Si₂GeO₆ in C222, (010) plane strained biaxially by +2% by GGA-PBEsol -> cell volume per atom 14.8 Å^3/atom
Ni₆GaSn in P-6m2, (0001) in-plane biaxial strain of +3.6%, no out-of-plane cell relaxation by r²SCAN (remark: doubtful) -> N(E) within ~0.2 eV of E_F 0.821 states/eV per atom
PbSiAs₂ in R3m, (0001) plane strained biaxially by +0.75% by MACE-MPA-0+D3(BJ) (machine-learned potential) (remark: without LO-TO splitting) -> maximum zone-center phonon frequency (no LO-TO splitting) 375 cm^-1
CdCl2 in R-3m by optB88-vdW -> cell volume per atom 25.2 Å^3/atom [observed: volume 24.94 Å³/atom (diffraction)]
ordered NiSi₀.₂₅Ge₀.₇₅ in Pm, shear strain of +3.6% between the [001] and [010] directions by r²SCAN -> mean nearest-neighbour (NN) spacing 2.310 Å, shortest bond length from Ge to its first coordination sphere 2.320 Å, d_max from Ge to its first coordination shell 2.854 Å
HfNbC₂ in P4/mmm by r²SCAN -> incompressibility 283 GPa
geikielite (MgTiO₃) by r2SCAN+D3(BJ) -> Hill shear modulus 97.61 GPa, Hill-averaged Young's modulus 248.8 GPa, elastic stiffness coefficient c11 352.1 GPa, elastic stiffness coefficient c12 149.8 GPa, elastic stiffness coefficient c13 95.61 GPa
MnTa2O6 in P42/mnm by GGA-PBE (remark: doubtful) -> directional harmonic mean hole mass ⟨1/m_h*⟩⁻¹ 1.687 m₀
YLu₂F₉ in P-3m1, +3% [11-20] uniaxial strain by GGA-PBEsol -> density ρ 5.948 g cm⁻³, avg. transverse strain ε_T -0.575 %
Si₂GeN₄ in P2₁/m, +1% [100] uniaxial strain by GGA-PBE -> directional harmonic mean hole mass ⟨1/m_h*⟩⁻¹ 1.112 m₀
Rh₅B₄ in P6₃/mmc, pressure: 20 GPa by GGA-PBE -> N(E) within ~0.4 eV of E_F 0.305 states/eV per atom
GeSe2 in I-42d by RPBE -> calculated band gap 1.75 eV [observed: GeSe2 (amorphous): optical gap 2.1 eV (298 K)]
rutile HfO2 in P42/mnm, -1% uniaxial strain along [100] by TASK -> calculated band gap 5.53 eV [observed: unstrained HfO2 (monoclinic, P21/c): band gap 5.8 eV]
CoCuAl2 in R3m, +2% biaxial strain in the (10-10) plane by MACE-MPA-0 (machine-learned potential) -> cell volume per atom 13.6 Å^3/atom
TiSe₂, 2D slab, lattice parameters set to TiS₂ values by PBE+rVV10L -> IP 5.63 eV
monoclinic CsHSO₄ by MACE-MPA-0 (machine-learned potential) -> formation energy per atom -1.74 eV atom⁻¹ [observed: formation enthalpy -282.9 kcal/mol]
ordered AlP₀.₅As₀.₅ in P-4m2 by GGA-PBE -> incompressibility 75 GPa
CaGeMoO₆ in P312, lattice parameters set to SrGeMoO₆ values by rVV10 (remark: doubtful) -> directional harmonic mean hole mass ⟨1/m_h*⟩⁻¹ 2.827 m₀
TaMoS₄ in P-6m2, (0001) plane strained biaxially by +1.2% by PBE+D3(BJ) -> a-axis length 3.267 Å, lattice constant c 11.96 Å, density ρ 6.088 g cm⁻³, mean nearest-neighbour (NN) spacing 2.443 Å, shortest bond length from Ta to its first coordination sphere 2.460 Å, d_max from Ta to its first coordination shell 2.460 Å
GaAlNAs in Cm, Cm site ordering, fraction of unlike pairs = 58% by PET-OMat-S (machine-learned potential) -> ΔE relative to the Pm configuration -0.228 meV per atom
fcc Ni, (111) plane strained biaxially by -1% by GGA-PBEsol -> cell volume per atom 10.2 Å^3/atom [observed: unstrained Ni (Fm-3m): volume 10.94 Å³/atom (diffraction)]
RhCu in P-6m2, (0001) plane strained biaxially by +2% by GGA-PBEsol -> a-axis length 2.676 Å, lattice constant c 4.196 Å, density ρ 10.62 g cm⁻³, mean nearest-neighbour (NN) spacing 2.606 Å, shortest bond length from Rh to its first coordination sphere 2.606 Å, d_max from Rh to its first coordination shell 2.676 Å
ordered GeS₀.₃₇₅Se₀.₆₂₅ in C2/m by B3LYP -> calculated band gap 0.25 eV
Ti₂TaVSe₈ in Cmm2 by GGA-PBEsol -> density ρ 6.142 g cm⁻³, mean nearest-neighbour (NN) spacing 2.460 Å, a-axis length 8.642 Å, b 8.700 Å, lattice constant c 6.900 Å, average of the 3 shortest interatomic distances from the Se site 2.503 Å